Compound & Symmetry & System & Theory & Result & measured \\
\hline
hexagonal AuAgCs$_{2}$Te$_{2}$ & P$\bar{6}$m2 & +0.5% [0001] uniaxial strain & r2SCAN50 & calculated E$_{g}$ (direct) 2.650 eV; elastic strain energy 0.095 meV/atom; σ (uniaxial, tension positive) 0.170 GPa & - \\
ilmenite-type zinc metagermanate & R$\bar{3}$ & +2.4% (0001) biaxial strain & DFT-PBEsol & calculated E$_{g}$ (direct) 2.186 eV & - \\
tetragonal BaRbAs & P4/nmm & - & hybrid DFT (HSE06) & calculated E$_{g}$ (direct) 1.352 eV & - \\
Li2GeF6 & P-31m & on the lattice of Li2SnF6 & DD-RSH-CAM & calculated E$_{g}$ (direct) 13.54 eV & - \\
Sn2Si3Ge3 & Pm & +2% uniaxial strain along [001] & ωB97X & calculated E$_{g}$ (direct) 4.834 eV & - \\
tetragonal magnesium selenide & P4$_{2}$/mnm & ε$_{biax}$ = +1.6% in the (100) plane, all other strains zero & GAM & calculated E$_{g}$ (direct) 2.333 eV & unstrained MgSe (zinc blende, F-43m): band gap = 4.05 eV (300 K) \\
tetragonal barium metatitanate & - & ε$_{biax}$ = -2.4% in the (110) plane, all other strains zero & DFT (r2SCAN) & calculated E$_{g}$ (direct) 2.498 eV & unstrained BaTiO3 (tetragonal, P4mm): smallest direct gap = 3.05 eV (single crystal, 298 K, from k^2 extrapolation, optical absorption edge) \\
rhombohedral TaLi$_{7}$O$_{6}$ & R3 & +1.2% [0001] uniaxial strain & OFR2 & calculated E$_{g}$ (direct) 4.754 eV & - \\
calcite calcium carbonate & R$\bar{3}$c & - & evGW0@r2SCAN & calculated E$_{g}$ (direct) 8.757 eV & - \\
orthorhombic cadmium diphosphide & Pna2$_{1}$ & -0.5% [010] uniaxial strain & r2SCAN50 & calculated E$_{g}$ (direct) 4.663 eV & unstrained CdP2 (P43212): band gap = 2.02 eV (single crystal, 293 K) \\
B3 aluminium arsenide & - & +3% [110] uniaxial strain & RS-DDH & calculated E$_{g}$ (direct) 2.537 eV & unstrained AlAs (F-43m): smallest direct gap = 3.01 eV (300 K) \\
rhombohedral Ge$_{2}$LaNbO$_{6}$ & R3 & - & r2SCAN+rVV10 & calculated E$_{g}$ (direct) 2.754 eV & - \\